Relaxed structures from a DFT study of Sc on Be's site in BeO (P63mc)

They can include metastable forms and reference structures, such as a clean host or a free molecule. Learned potentials proposed many of the starting structures, and made any amorphous part.

A periodic cell (Be111O112Sc, charge -1, atomic moments summing to 1.5 μB), relaxed in r2SCAN with forces of up to 0.13 eV/Å left:
224
Lattice="-1.3454 11.6517 -4.3705 -9.4179 6.991 4.3705 9.4179 -2.3303 8.741" pbc="T T T"
O -1.347 8.547 -2.726
O -2.699 10.867 -2.725
O 0.005 10.867 -2.725
O -4.047 13.2 -2.725
Be -1.347 10.106 -2.197
Be -2.683 12.439 -2.177
O 0 3.646 -0.525
O -1.41 5.566 -0.533
O -2.708 7.808 -0.538
O 0.001 7.805 -0.536
O -4.046 10.104 -0.537
O -1.349 10.111 -0.539
O 1.347 10.106 -0.538
O -5.382 12.419 -0.536
O -2.706 12.42 -0.512
O -6.708 14.73 -0.538
Sc 0.003 1.627 -0.35
Be -1.383 4.035 0.03
Be -2.724 6.27 0.003
Be 0 6.253 -0.009
Be -4.045 8.561 -0.004
Be -1.35 8.564 -0.006
Be 1.353 8.56 -0.004
Be -5.39 10.872 0.007
Be -2.698 10.878 0.002
Be 0 10.878 0
Be -6.721 13.19 -0.001
Be -4.037 13.198 0.004
Be -8.049 15.49 0.002
Be -5.371 15.524 -0.006
Be -9.34 17.786 -0.01
O -5.378 6.207 1.649
O -6.683 8.546 1.606
O 1.347 8.549 1.65
O -4.024 8.552 1.645
O -1.342 8.551 1.649
O -8.057 10.906 1.63
O 2.674 10.876 1.642
O -6.713 13.216 1.644
O -1.345 13.202 1.646
O -5.376 15.537 1.643
O -4.039 3.881 1.651
O -1.363 3.913 1.678
O 1.365 3.911 1.678
O -2.7 6.233 1.659
O 0.002 6.226 1.652
O 2.705 6.227 1.661
O 4.036 8.543 1.65
O -5.386 10.874 1.657
O -2.693 10.873 1.654
O -0.006 10.873 1.653
O -9.418 13.215 1.655
O -4.037 13.203 1.653
O -8.065 15.528 1.655
O 0 1.581 1.831
Be 1.337 0.787 2.193
Be -2.689 3.104 2.181
Be 0.001 3.123 2.212
Be 2.692 3.102 2.181
Be -4.032 5.435 2.184
Be 4.036 5.426 2.186
Be -1.349 5.455 2.195
Be 1.352 5.453 2.196
Be -5.359 7.766 2.179
Be -2.686 7.779 2.187
Be 0.002 7.774 2.181
Be 2.692 7.773 2.187
Be -6.771 10.081 2.198
Be -4.044 10.101 2.185
Be -1.35 10.101 2.185
Be 1.337 10.101 2.183
Be 4.016 10.099 2.179
Be -8.061 12.449 2.191
Be -5.383 12.423 2.186
Be -2.689 12.428 2.178
Be -0.001 12.429 2.179
Be -9.417 14.766 2.185
Be -6.717 14.763 2.185
Be -4.037 14.755 2.181
Be -8.069 17.089 2.181
O -7.724 7.537 3.726
O 6.384 9.869 3.725
O 4.045 0.776 3.835
O -2.685 3.098 3.837
O 2.688 3.096 3.838
O 5.383 3.1 3.836
O -6.666 5.341 3.833
O -4.013 5.424 3.833
O -1.341 5.446 3.842
O 1.345 5.443 3.843
O 4.021 5.406 3.836
O 5.325 7.675 3.831
O -5.284 7.759 3.83
O -2.662 7.773 3.837
O 0.002 7.768 3.834
O 2.673 7.758 3.836
O -4.03 10.101 3.837
O -1.349 10.098 3.836
O 1.318 10.096 3.835
O 3.941 10.09 3.829
O -5.371 12.432 3.838
O -2.686 12.426 3.832
O -0.001 12.425 3.832
O -8.005 12.559 3.838
O -6.704 14.796 3.836
O -4.04 14.752 3.825
O 1.362 0.767 3.859
O 0.001 3.134 3.871
O -6.734 10.1 3.854
Be 4.037 -0.773 4.365
Be 2.695 1.546 4.374
Be 5.392 1.548 4.378
Be 0.001 1.556 4.351
Be -1.344 3.888 4.375
Be 1.348 3.886 4.376
Be 4.031 3.865 4.369
Be -5.356 6.195 4.358
Be -2.681 6.217 4.369
Be 0.002 6.216 4.375
Be 2.688 6.207 4.37
Be 5.361 6.172 4.37
Be -6.639 8.501 4.358
Be -3.997 8.546 4.372
Be -1.333 8.545 4.373
Be 1.338 8.543 4.371
Be 4.015 8.527 4.359
Be 6.653 8.466 4.36
Be 5.296 10.832 4.357
Be -5.381 10.872 4.371
Be -2.691 10.876 4.368
Be -0.011 10.875 4.369
Be 2.653 10.872 4.371
Be -8.035 11.026 4.401
Be -4.03 13.199 4.365
Be -1.343 13.202 4.365
Be 1.347 13.2 4.365
Be -6.689 13.259 4.376
Be -2.69 15.519 4.354
Be -5.369 15.551 4.368
O 6.685 -0.774 5.977
O 2.694 1.55 6.024
O 5.387 1.551 6.028
O -1.349 3.883 6.022
O 1.352 3.882 6.023
O 4.036 3.877 6.018
O 6.716 3.896 6.013
O -5.376 6.212 6.013
O -2.688 6.217 6.016
O 0.003 6.211 6.021
O 2.693 6.211 6.018
O 5.375 6.207 6.02
O -6.715 8.538 6.017
O -4.024 8.545 6.023
O -1.337 8.542 6.022
O 1.343 8.54 6.02
O 4.032 8.54 6.012
O -5.376 10.868 6.022
O -2.688 10.868 6.019
O -0.002 10.868 6.018
O 2.682 10.866 6.022
O -4.039 13.181 6.013
O -1.343 13.186 6.016
O 1.353 13.18 6.012
O -2.708 15.473 5.98
Be 0.002 3.102 6.544
Be -4.033 5.437 6.547
Be -1.343 14.752 6.536
Be 4.043 0.776 6.554
Be 6.771 0.76 6.567
Be 2.696 3.101 6.553
Be 5.385 3.102 6.555
Be 8.063 3.127 6.561
Be -1.345 5.434 6.555
Be 1.349 5.433 6.556
Be 4.037 5.429 6.552
Be 6.721 5.445 6.552
Be -5.375 7.766 6.554
Be -2.683 7.769 6.556
Be 0.002 7.759 6.569
Be 2.69 7.766 6.552
Be 5.376 7.767 6.553
Be -4.032 10.093 6.557
Be -1.343 10.094 6.557
Be 1.341 10.092 6.558
Be 4.034 10.091 6.554
Be -2.689 12.42 6.551
Be 0.002 12.419 6.552
Be 2.695 12.415 6.554
Be -4.045 14.73 6.552
O 4.032 0.774 8.205
O 6.735 0.777 8.224
O 0.002 3.096 8.187
O 2.697 3.097 8.196
O 5.374 3.113 8.208
O -4.038 5.442 8.191
O -1.355 5.426 8.191
O 1.357 5.425 8.192
O 4.041 5.432 8.195
O -2.687 7.77 8.196
O 0.002 7.752 8.214
O 2.691 7.768 8.193
O -1.343 10.096 8.201
O 1.343 10.095 8.202
O -2.692 12.416 8.202
O 0.003 12.415 8.205
O -1.343 14.754 8.195
Be 5.382 1.552 8.74
Be 1.348 3.867 8.727
Be 4.031 3.881 8.738
Be -2.697 6.219 8.722
Be 2.7 6.215 8.723
Be -1.339 8.54 8.748
Be 1.343 8.54 8.747
Be -2.688 10.868 8.739
Be -0.001 10.867 8.745
Be -1.344 13.199 8.733
Be 0.001 6.18 8.761
O 1.365 3.821 10.351
O 0 6.072 10.363
O -1.359 8.574 10.372
Be 2.703 3.076 10.923
Be -1.43 5.39 10.88
Be 1.432 5.393 10.882
Be 0.004 7.843 11.014

A periodic cell (Be111O112Sc, charge -3), relaxed in r2SCAN with forces of up to 0.22 eV/Å left:
224
Lattice="-1.3454 11.6517 -4.3705 -9.4179 6.991 4.3705 9.4179 -2.3303 8.741" pbc="T T T"
O -1.351 8.552 -2.721
O -2.705 10.878 -2.706
O -4.053 13.213 -2.71
O 0.024 10.83 -2.649
Be -1.351 10.098 -2.184
Be -2.679 12.438 -2.187
O -0.081 3.485 -0.579
O -1.401 5.55 -0.524
O -2.702 7.805 -0.538
O 0.001 7.794 -0.534
O -4.034 10.1 -0.545
O -1.349 10.105 -0.528
O 1.352 10.093 -0.518
O -5.377 12.427 -0.547
O -2.697 12.426 -0.52
O -6.692 14.719 -0.537
Be -1.411 3.99 -0.004
Be -0.007 6.239 -0.015
Be -2.718 6.265 0.002
Be 1.352 8.545 0.002
Be -4.044 8.565 0.001
Be -1.349 8.56 -0.004
Be -2.7 10.877 0.008
Be 0 10.872 0.006
Be 2.693 10.872 0.015
Be -6.712 13.183 0.001
Be -4.038 13.196 0.006
Be -8.038 15.465 0.001
Be -5.366 15.521 -0.003
Be -5.381 10.872 0.055
Be -9.291 17.725 0.08
O -4.033 3.877 1.648
O 0.003 6.217 1.648
O -6.592 8.479 1.608
O -1.327 8.548 1.648
O -3.982 8.55 1.64
O -8.083 10.939 1.585
O -5.26 10.94 1.615
O -2.66 10.88 1.65
O -6.713 13.214 1.645
O -4.021 13.23 1.645
O -1.344 13.212 1.644
O -5.376 15.538 1.643
O -1.361 3.896 1.664
O 1.341 3.895 1.668
O -5.333 6.189 1.657
O -2.682 6.224 1.658
O 2.689 6.212 1.652
O 1.341 8.541 1.652
O 4.011 8.537 1.65
O -0.011 10.876 1.652
O 2.625 10.88 1.653
O -9.423 13.234 1.651
O -8.056 15.519 1.664
O 0.029 1.539 1.774
Be 1.365 0.766 2.212
Be -2.691 3.103 2.182
Be 0.001 3.092 2.183
Be 2.696 3.112 2.189
Be -4.017 5.427 2.185
Be -1.342 5.439 2.184
Be 1.346 5.438 2.186
Be 4.042 5.431 2.175
Be -5.312 7.768 2.186
Be -2.669 7.78 2.183
Be 0.005 7.767 2.181
Be 2.691 7.762 2.182
Be -4.056 10.121 2.17
Be -1.349 10.107 2.185
Be 1.318 10.101 2.187
Be 3.979 10.105 2.192
Be -8.061 12.429 2.169
Be -5.374 12.389 2.168
Be -2.692 12.433 2.181
Be -0.009 12.436 2.187
Be -6.712 14.747 2.187
Be -9.42 14.768 2.178
Be -4.034 14.756 2.18
Be -8.05 17.07 2.212
Be -7.349 9.675 2.391
O -2.68 3.102 3.833
O 0.003 3.117 3.85
O 2.684 3.111 3.848
O 5.374 3.113 3.837
O -6.631 5.298 3.844
O -3.996 5.416 3.835
O -1.332 5.438 3.833
O 1.344 5.438 3.837
O 4.021 5.424 3.834
O 5.337 7.714 3.829
O -5.212 7.757 3.844
O -2.636 7.77 3.831
O 0.01 7.766 3.83
O 2.675 7.754 3.832
O 6.365 9.981 3.791
O -4.026 10.1 3.837
O -1.35 10.103 3.833
O 1.307 10.095 3.832
O 3.914 10.093 3.845
O -5.384 12.424 3.834
O -2.7 12.428 3.819
O 0.004 12.427 3.82
O -8.045 12.497 3.834
O -4.053 14.746 3.817
O -6.719 14.77 3.838
O 1.362 0.768 3.869
O 4.046 0.773 3.856
Sc -9.274 8.458 3.919
O -6.755 10.067 3.912
O -7.556 7.468 3.974
Be -5.4 10.863 4.333
Be 0 1.553 4.363
Be 2.695 1.555 4.379
Be 5.389 1.56 4.383
Be -1.34 3.879 4.367
Be 1.341 3.888 4.381
Be 4.03 3.883 4.372
Be -5.346 6.195 4.361
Be -2.674 6.217 4.364
Be 0.005 6.215 4.373
Be 2.685 6.21 4.375
Be 5.369 6.2 4.361
Be 1.346 8.546 4.366
Be 4.015 8.542 4.359
Be 6.65 8.528 4.377
Be -3.96 8.555 4.375
Be -1.325 8.554 4.368
Be -2.699 10.887 4.371
Be -0.017 10.885 4.377
Be 2.637 10.878 4.373
Be 5.262 10.88 4.366
Be -8.094 10.952 4.376
Be -6.71 13.219 4.363
Be -4.038 13.197 4.362
Be -1.348 13.209 4.42
Be 1.334 13.209 4.369
Be -5.375 15.543 4.372
Be -2.695 15.524 4.352
Be -6.543 8.504 4.451
O 6.533 -0.741 6.001
O 2.677 1.566 6.022
O 5.334 1.589 6.022
O -1.344 3.882 6.003
O 1.34 3.896 6.028
O 4.021 3.898 6.015
O 6.688 3.944 6.013
O -5.372 6.211 6.025
O -2.694 6.221 6.002
O -0.003 6.22 6.009
O 2.681 6.216 6.023
O 5.365 6.227 6.015
O -4.015 8.544 6.034
O 1.358 8.546 6.001
O 4.032 8.545 6.012
O -1.344 8.551 6.002
O 0.009 10.846 6.014
O -5.383 10.874 6.022
O -2.708 10.854 6.016
O 2.686 10.867 6.018
O -1.343 13.069 5.98
O -4.049 13.19 6.009
O 1.37 13.159 6.008
O -2.75 15.511 5.952
O -6.675 8.548 6.094
Be 6.712 0.787 6.526
Be -1.358 5.431 6.538
Be 6.713 5.468 6.547
Be 0.002 7.789 6.538
Be -2.659 12.446 6.532
Be -0.029 12.437 6.536
Be -4.029 14.749 6.538
Be 4.02 0.784 6.553
Be -0.001 3.108 6.565
Be 2.685 3.117 6.559
Be 5.37 3.128 6.551
Be 8.037 3.165 6.557
Be -4.029 5.436 6.556
Be 1.33 5.449 6.589
Be 4.029 5.444 6.558
Be -5.351 7.761 6.585
Be -2.676 7.771 6.564
Be 2.692 7.77 6.566
Be 5.37 7.776 6.562
Be -4.035 10.101 6.553
Be -1.35 10.108 6.55
Be 1.342 10.098 6.554
Be 4.033 10.093 6.56
Be 2.696 12.407 6.552
Be -1.286 15.495 6.76
O -1.398 5.408 8.132
O 0.001 7.832 8.131
O 4.02 0.782 8.202
O 6.693 0.799 8.206
O 0.001 3.104 8.194
O 2.7 3.11 8.189
O 5.372 3.124 8.205
O -4.054 5.434 8.193
O 4.042 5.435 8.191
O 1.313 5.458 8.23
O -2.694 7.777 8.197
O 2.697 7.77 8.197
O -1.357 10.124 8.191
O 1.351 10.116 8.191
O -2.698 12.439 8.199
O 0.005 12.423 8.206
O -1.331 14.796 8.279
Be 5.365 1.565 8.731
Be 4.03 3.891 8.749
Be -0.107 6.279 8.716
Be 1.353 8.555 8.724
Be -2.694 10.895 8.734
Be -0.007 10.878 8.736
Be -1.347 13.227 8.701
Be 1.344 3.884 8.764
Be -2.698 6.221 8.776
Be 2.691 6.218 8.765
Be -1.352 8.562 8.769
O -0.55 6.535 10.143
O 1.472 3.8 10.348
O -1.461 8.698 10.374
Be 2.729 3.049 10.926
Be -1.31 5.389 10.891
Be 0.029 7.791 10.88
Be 1.496 5.349 11.069

A periodic cell (Be111O112Sc, charge -2, atomic moments summing to 0.8 μB), relaxed in r2SCAN with forces of up to 0.13 eV/Å left:
224
Lattice="-1.3454 11.6517 -4.3705 -9.4179 6.991 4.3705 9.4179 -2.3303 8.741" pbc="T T T"
O -1.351 8.542 -2.723
O 0.014 10.821 -2.672
O -2.698 10.868 -2.731
O -4.043 13.199 -2.731
Be -1.353 10.093 -2.182
Be -2.672 12.43 -2.19
O -0.068 3.514 -0.582
O -4.032 10.095 -0.551
O -5.379 12.425 -0.552
O -1.407 5.544 -0.53
O -2.701 7.796 -0.542
O -0.002 7.789 -0.536
O -1.352 10.101 -0.531
O 1.344 10.09 -0.525
O -2.699 12.419 -0.523
O -6.699 14.716 -0.54
Be -1.404 3.989 -0.001
Be -0.008 6.234 -0.014
Be -2.721 6.259 0.003
Be 1.346 8.542 0
Be -4.038 8.561 -0.004
Be -1.35 8.554 -0.004
Be -5.379 10.871 0.048
Be -2.701 10.874 0.008
Be -0.006 10.87 0.006
Be 2.678 10.869 0.005
Be -6.714 13.178 -0.003
Be -4.039 13.193 0.001
Be -8.036 15.462 0.005
Be -5.367 15.517 -0.009
Be -9.299 17.719 0.059
O -4.037 3.873 1.644
O 0 6.214 1.649
O -6.574 8.479 1.603
O -1.327 8.544 1.647
O 4.01 8.535 1.647
O -3.976 8.55 1.638
O -8.079 10.931 1.582
O -5.263 10.935 1.612
O 2.625 10.879 1.649
O -6.713 13.21 1.64
O -4.02 13.228 1.646
O -1.345 13.213 1.649
O -5.376 15.533 1.64
O -1.362 3.893 1.662
O 1.342 3.894 1.67
O -5.35 6.191 1.658
O -2.688 6.221 1.658
O 2.689 6.213 1.656
O 1.339 8.539 1.652
O -2.658 10.879 1.653
O -0.013 10.873 1.656
O -9.426 13.217 1.65
O -8.061 15.51 1.66
O 0.03 1.535 1.772
Be 1.359 0.759 2.205
Be -2.689 3.095 2.175
Be -0.001 3.087 2.182
Be 2.693 3.108 2.187
Be -4.021 5.423 2.184
Be -1.344 5.437 2.186
Be 1.342 5.436 2.189
Be 4.03 5.426 2.181
Be -5.293 7.77 2.186
Be -2.666 7.777 2.183
Be 0.002 7.763 2.183
Be 2.68 7.758 2.185
Be -4.054 10.121 2.168
Be -1.35 10.099 2.185
Be 1.314 10.096 2.187
Be 3.951 10.096 2.186
Be -8.058 12.423 2.171
Be -5.374 12.388 2.165
Be -2.692 12.431 2.174
Be -0.012 12.433 2.182
Be -6.714 14.742 2.184
Be -9.419 14.754 2.184
Be -4.035 14.755 2.176
Be -8.058 17.064 2.203
Be -7.308 9.708 2.393
O 6.393 9.944 3.722
O -2.681 3.097 3.828
O 2.685 3.105 3.848
O 5.376 3.11 3.836
O -6.639 5.293 3.838
O -4.002 5.414 3.832
O -1.333 5.436 3.837
O 1.341 5.436 3.841
O 4.017 5.42 3.837
O 5.327 7.703 3.825
O -5.216 7.757 3.843
O -2.638 7.768 3.834
O 0.006 7.765 3.834
O 2.668 7.754 3.834
O -4.02 10.104 3.839
O -1.35 10.102 3.837
O 1.307 10.097 3.836
O 3.923 10.089 3.835
O -5.381 12.428 3.835
O -2.69 12.436 3.833
O -0.012 12.435 3.835
O -8.039 12.503 3.833
O -6.721 14.771 3.836
O -4.053 14.75 3.822
O 1.361 0.762 3.866
O 4.041 0.769 3.852
O 0.004 3.115 3.854
O -7.567 7.451 3.931
Sc -9.282 8.498 3.913
O -6.74 10.074 3.915
Be -5.392 10.867 4.34
Be -2.709 15.53 4.343
Be -0.001 1.55 4.358
Be 2.69 1.551 4.378
Be 5.38 1.557 4.375
Be -1.342 3.876 4.364
Be 1.342 3.885 4.379
Be 4.026 3.877 4.373
Be -5.348 6.193 4.36
Be -2.676 6.213 4.361
Be 0.003 6.214 4.374
Be 2.679 6.207 4.377
Be 5.359 6.19 4.368
Be -6.554 8.497 4.441
Be 1.338 8.543 4.371
Be 4.007 8.534 4.363
Be 6.653 8.505 4.353
Be -3.961 8.556 4.374
Be -1.326 8.55 4.37
Be -2.696 10.885 4.365
Be -0.02 10.882 4.371
Be 2.64 10.876 4.374
Be 5.282 10.856 4.353
Be -8.088 10.962 4.382
Be -6.711 13.222 4.365
Be -4.046 13.199 4.357
Be -1.352 13.222 4.377
Be -5.386 15.538 4.363
O 6.544 -0.767 5.981
O 2.674 1.566 6.028
O 5.34 1.573 6.019
O -1.346 3.886 6.008
O 1.34 3.895 6.031
O 4.023 3.89 6.019
O 6.697 3.916 6.012
O -5.378 6.208 6.02
O -2.697 6.221 6.004
O -0.007 6.22 6.017
O 2.68 6.214 6.025
O 5.37 6.217 6.014
O 1.345 8.549 6.012
O 4.03 8.541 6.009
O -4.015 8.552 6.032
O -1.343 8.554 6.012
O -5.378 10.875 6.026
O -2.691 10.885 6.019
O -0.009 10.88 6.016
O 2.68 10.87 6.016
O -4.05 13.19 6.011
O -1.347 13.221 6.025
O 1.35 13.18 6.011
O -2.734 15.496 5.972
O -6.684 8.541 6.08
Be 6.709 0.788 6.526
Be -4.038 5.432 6.544
Be -1.361 5.434 6.538
Be -2.69 12.442 6.549
Be -4.058 14.737 6.543
Be 4.013 0.784 6.553
Be -0.003 3.113 6.553
Be 2.683 3.119 6.563
Be 5.37 3.117 6.553
Be 8.047 3.125 6.556
Be 1.33 5.45 6.585
Be 4.03 5.44 6.557
Be 6.714 5.449 6.551
Be -5.358 7.76 6.578
Be -2.683 7.772 6.557
Be -0.003 7.778 6.557
Be 2.69 7.769 6.565
Be 5.373 7.771 6.556
Be -4.036 10.105 6.554
Be -1.351 10.106 6.556
Be 1.339 10.101 6.554
Be 4.035 10.09 6.554
Be -0.008 12.435 6.555
Be 2.694 12.413 6.553
Be -1.336 14.832 6.564
O -1.405 5.413 8.147
O 4.013 0.78 8.202
O 6.701 0.779 8.195
O -0.004 3.114 8.199
O 2.687 3.115 8.206
O 5.368 3.114 8.205
O -4.064 5.43 8.186
O 4.045 5.431 8.188
O 1.315 5.459 8.232
O -2.703 7.771 8.194
O -0.012 7.799 8.171
O 2.695 7.767 8.195
O -1.357 10.114 8.194
O 1.342 10.109 8.187
O -2.698 12.432 8.2
O -0.003 12.418 8.207
O -1.339 14.771 8.223
Be 2.679 1.562 8.739
Be 5.367 1.554 8.73
Be 4.031 3.89 8.748
Be -2.728 6.218 8.729
Be 1.354 8.547 8.728
Be -2.697 10.881 8.74
Be -0.007 10.866 8.743
Be -1.351 13.204 8.737
Be 1.34 3.911 8.763
Be -0.1 6.244 8.753
Be 2.703 6.22 8.755
Be -1.357 8.554 8.759
O -0.458 6.351 10.248
O 1.385 3.853 10.385
O -1.436 8.63 10.363
Be -1.526 5.403 10.837
Be 2.716 3.077 10.93
Be 0.062 7.746 10.903
Be 1.578 5.397 11.079

A periodic cell (Be111O112Sc, atomic moments summing to 0.8 μB), relaxed in r2SCAN with forces of up to 0.16 eV/Å left:
224
Lattice="-1.3454 11.6517 -4.3705 -9.4179 6.991 4.3705 9.4179 -2.3303 8.741" pbc="T T T"
O -1.347 8.55 -2.722
O -2.704 10.869 -2.72
O 0.008 10.868 -2.718
O -4.047 13.198 -2.718
Be -1.347 10.103 -2.187
Be -2.709 12.417 -2.117
O 0.023 3.479 -0.634
O -1.381 5.518 -0.534
O -2.699 7.791 -0.535
O -0.001 7.793 -0.534
O -4.042 10.098 -0.532
O -1.349 10.109 -0.533
O 1.347 10.101 -0.533
O -5.384 12.424 -0.532
O -2.716 12.414 -0.486
O -6.711 14.741 -0.535
Sc -0.044 1.521 -0.195
Be -1.354 3.986 0.002
Be -2.709 6.25 0.006
Be 0.003 6.249 -0.003
Be -4.038 8.552 0
Be -1.347 8.559 0
Be 1.35 8.555 0.001
Be -5.38 10.876 0.002
Be -2.697 10.869 0.018
Be 0.001 10.872 0.014
Be -6.721 13.201 -0.001
Be -4.044 13.204 0.018
Be -8.051 15.503 0.005
Be -9.333 17.806 0.001
O -4.033 3.881 1.65
O -6.689 8.556 1.62
O -4.02 8.551 1.648
O -8.044 10.902 1.621
O 2.671 10.879 1.646
O -6.715 13.217 1.647
O -5.377 15.539 1.649
O -1.346 3.894 1.654
O 1.345 3.889 1.654
O -5.376 6.212 1.654
O -2.692 6.222 1.658
O 0.002 6.22 1.652
O 2.695 6.218 1.659
O -1.341 8.549 1.652
O 1.344 8.547 1.653
O 4.031 8.545 1.656
O -5.373 10.88 1.653
O -2.69 10.872 1.663
O -0.007 10.872 1.661
O -9.419 13.212 1.653
O -4.038 13.21 1.662
O -1.346 13.206 1.658
O -8.067 15.53 1.656
O -0.01 1.545 1.887
Be 1.348 0.767 2.231
Be -2.686 3.104 2.184
Be -0.006 3.111 2.229
Be 2.686 3.102 2.186
Be -4.028 5.435 2.188
Be -1.343 5.446 2.192
Be 1.345 5.442 2.192
Be 4.03 5.426 2.188
Be -5.349 7.769 2.185
Be -2.68 7.773 2.19
Be 0 7.771 2.188
Be 2.683 7.766 2.191
Be -6.718 10.104 2.176
Be -4.032 10.1 2.192
Be -1.347 10.098 2.194
Be 1.332 10.098 2.19
Be 3.999 10.098 2.183
Be -5.379 12.433 2.19
Be -2.69 12.43 2.189
Be -0.003 12.429 2.188
Be -8.056 12.457 2.185
Be -9.417 14.768 2.187
Be -6.718 14.766 2.189
Be -4.038 14.761 2.19
Be -8.064 17.086 2.189
O -7.733 7.602 3.737
O 6.371 9.898 3.736
O 4.041 0.778 3.84
O -2.683 3.101 3.839
O 2.683 3.098 3.841
O 5.38 3.106 3.838
O -6.675 5.367 3.835
O -4.013 5.427 3.837
O -1.339 5.439 3.844
O 1.341 5.434 3.843
O 4.018 5.409 3.839
O 5.321 7.683 3.834
O -5.28 7.762 3.835
O -2.662 7.768 3.842
O 0 7.765 3.841
O 2.668 7.755 3.841
O -6.73 10.096 3.833
O -4.031 10.103 3.841
O -1.351 10.099 3.844
O 1.314 10.097 3.841
O 3.932 10.089 3.834
O -5.376 12.432 3.839
O -2.689 12.43 3.841
O -0.002 12.43 3.84
O -8.03 12.517 3.836
O -6.713 14.784 3.839
O -4.039 14.759 3.836
O 1.365 0.764 3.878
O -0.001 3.129 3.881
Be 4.033 -0.773 4.368
Be 2.694 1.549 4.385
Be 0 1.553 4.372
Be 5.381 1.555 4.371
Be -4.026 3.877 4.369
Be -1.346 3.889 4.387
Be 1.345 3.886 4.387
Be 4.027 3.869 4.373
Be -5.35 6.201 4.366
Be -2.677 6.214 4.374
Be 0.002 6.214 4.378
Be 2.681 6.204 4.374
Be 5.356 6.171 4.375
Be -6.61 8.519 4.371
Be -3.99 8.548 4.377
Be -1.334 8.546 4.377
Be 1.333 8.542 4.375
Be 4.001 8.525 4.367
Be 6.633 8.452 4.37
Be 5.252 10.845 4.371
Be -5.378 10.878 4.372
Be -2.691 10.878 4.374
Be -0.014 10.877 4.374
Be 2.642 10.875 4.376
Be -8.04 10.985 4.372
Be -6.704 13.243 4.377
Be -4.034 13.202 4.37
Be -1.345 13.204 4.372
Be -5.377 15.547 4.372
Be -2.691 15.521 4.357
O 6.687 -0.767 5.991
O 2.691 1.556 6.032
O 5.377 1.556 6.025
O -1.349 3.89 6.037
O 1.349 3.888 6.037
O 4.033 3.879 6.024
O 6.717 3.896 6.017
O -5.375 6.214 6.02
O -2.684 6.216 6.028
O 0.001 6.214 6.033
O 2.686 6.21 6.027
O 5.373 6.207 6.025
O -6.721 8.54 6.023
O -4.026 8.547 6.027
O -1.339 8.545 6.03
O 1.34 8.543 6.028
O 4.03 8.541 6.018
O -5.385 10.868 6.022
O -2.692 10.874 6.025
O -0.005 10.876 6.024
O 2.68 10.872 6.026
O -4.043 13.188 6.018
O -1.346 13.201 6.026
O 1.35 13.191 6.018
O -2.704 15.497 5.992
Be 6.725 0.779 6.548
Be -1.346 14.758 6.549
Be 4.032 0.778 6.559
Be 0 3.105 6.555
Be 2.692 3.106 6.562
Be 5.379 3.11 6.557
Be 8.059 3.135 6.556
Be -4.032 5.438 6.553
Be -1.341 5.441 6.569
Be 1.342 5.438 6.569
Be 4.032 5.431 6.558
Be 6.722 5.446 6.556
Be -5.373 7.766 6.56
Be -2.687 7.77 6.557
Be 0 7.764 6.567
Be 2.688 7.766 6.553
Be 5.37 7.761 6.56
Be -4.036 10.097 6.558
Be -1.346 10.1 6.557
Be 1.338 10.099 6.558
Be 4.024 10.092 6.561
Be -2.692 12.424 6.557
Be 0 12.426 6.558
Be 2.695 12.421 6.557
Be -4.057 14.729 6.552
O 4.033 0.778 8.21
O 6.745 0.765 8.206
O 0.001 3.102 8.201
O 2.695 3.105 8.207
O 5.38 3.108 8.21
O -4.037 5.442 8.201
O -1.34 5.443 8.23
O 1.339 5.442 8.229
O 4.039 5.434 8.204
O -2.692 7.774 8.201
O 0.001 7.762 8.228
O 2.695 7.771 8.197
O -1.347 10.104 8.204
O 1.343 10.103 8.204
O -2.691 12.426 8.208
O 0 12.427 8.21
O -1.349 14.783 8.206
Be 2.69 1.553 8.741
Be 5.383 1.554 8.742
Be 1.347 3.872 8.73
Be 4.036 3.883 8.743
Be -2.703 6.225 8.727
Be 2.704 6.221 8.729
Be -1.354 8.554 8.73
Be 1.357 8.553 8.73
Be -2.693 10.876 8.74
Be -0.002 10.875 8.742
Be -1.345 13.207 8.741
Be 0.001 6.216 8.78
O 1.356 3.849 10.366
O -1.37 8.572 10.366
O -0.001 6.214 10.504
Be 2.708 3.082 10.926
Be -1.455 5.375 10.874
Be 1.449 5.376 10.891
Be -0.001 7.888 10.893
